Simulation summary

Q: What does SevenNet-0 (machine-learned potential) give for the (100) surface of In3PAs2 [Imm2] (8.5 Å film)?
A: The specific surface energy is 0.43 J m⁻².

Q: What does DFT (PBE) give for the (010) surface of cotunnite-type CaH2 [Pnma] (7.1 Å film)?
A: The CBM depth below vacuum is 1.40 eV.

Q: What does SevenNet-0 (machine-learned potential) give for trigonal GeSi₂C₂Sn [P3m1]?
A: The lowest zone-center optical phonon frequency (negative if imaginary) is 86.19 cm⁻¹.

Q: What does DFT (PBE) give for a neutral mercury vacancy defect (VHg) (site 1 of 2) in orthorhombic Mg₂Cd₃Hg₃Se₈ [P222] (32-atom simulation cell) (remark: doubtful: the moment doesn't fit the electron count, so bands are partly filled on this k-mesh)?
A: The net magnetic moment of the simulation cell (spin only) is 0.863 μB and the highest spin magnetic moment among all atomic sites is 0.105 μB.

Task: estimate the DFT-LDA result for the (10-10) surface of NiAs-type NiBi [P63/mmc] (7.1 Å film).
Answer: average DOS within approximately ±0.2 eV of the Fermi level 0.940 states/eV per atom

Q: What does DFT (PBEsol) give for the (11-20) surface of ZrSiC2 [P3m1] (4.9 Å film)?
A: The specific surface energy is 1.79 J m⁻².

Task: estimate the DFT (PBE) result for a neutral lanthanum vacancy defect (VLa) in tetragonal LaPdGa₃ [I4̄m2] (25-atom simulation cell).
Answer: average DOS within approximately ±0.4 eV of the Fermi level 0.458 states/eV per atom

Task: estimate the PET-MAD-S 1.6 (machine-learned potential) result for the (001) facet of tetragonal lithium hexafluoroplatinate(IV) (Li₂PtF₆) [P4₂/mnm] (13.7 Å thick film).
Answer: specific surface energy 0.42 J m⁻²

Q: What does r2SCAN meta-GGA give for trigonal Sn₃CGe₂ [P3m1]?
A: The average DOS within approximately ±0.4 eV of the Fermi level is 0.138 states/eV per atom.

Task: estimate the SevenNet-0 (machine-learned potential) result for the (112̄0) facet of trigonal InAl₂AsSb₂ [P3m1] (4.4 Å thick film).
Answer: specific surface energy 0.31 J m⁻²

Task: estimate the PET-MAD-S 1.6 (machine-learned potential) result for cubic PbSi₃Ge₄ [P4̄3m].
Answer: E_form 0.13 eV per atom

Task: estimate the PBE+D3(BJ) result for a two-dimensional structure of 1T-platinum(IV) selenide (number of layers: 2).
Answer: calculated band-gap energy 0.19 eV
As measured, PtSe2 (1T, P-3m1) has an optical gap of 0.75 eV (few layers, 2 layers, 300 K, spectroscopic ellipsometry).